trigonal NiAu2Sb6 (P-31m) | r2SCAN+rVV10 | K0: 84 GPa
triclinic C4H14N2O10Te2V2 (P-1) | r2SCAN+U+rVV10 | K0: 27 GPa
orthorhombic PtCu2AuZn4 (Pmm2) | r²SCAN | K0: 146 GPa
beta-BiB3O6 (P21/c) | r²SCAN | K0: 96 GPa; vs experiment: BiB3O6 (C2): bulk modulus 38 GPa (high-pressure powder XRD)